Computed values

C₂HgN₂ in I4̄2d, no. 122, at 2 GPa
functional: rev-vdW-DF2
volume: 18.1 Å³/atom
experiment: C2HgN2 (I-42d) at ambient pressure: volume = 20.90 Å³/atom (diffraction)

AlGa2N3 in Cmc21, -4.5% uniaxial strain along [001]
functional: PET-OMAD-S (machine-learned potential)
volume: 10.8 Å³/atom

Pd₃Cu₃Ga₂ in Pmmm, no. 47
functional: HSE
volume: 13.6 Å³/atom

CrAg₃Se₄ in P4̄3m, no. 215
functional: GGA-PBEsol
volume: 28.0 Å³/atom

vanadium phosphide in I4₁md, no. 109
functional: HSE
volume: 12.8 Å³/atom
experiment: VP (P63/mmc): volume = 13.62 Å³/atom (diffraction)

W₃MoO₁₂ in Pmm2, no. 25, -0.5% biaxial strain in the (010) plane
functional: r²SCAN
volume: 14.0 Å³/atom

C₂H₄Sb₄ in Cc, no. 9, at 3 GPa
functional: HSE06+D3(BJ)
volume: 14.9 Å³/atom

Cd₂Hg₃ZnSe₆ in Cm, no. 8, at 4 GPa
functional: PET-OMat-S (machine-learned potential)
volume: 27.1 Å³/atom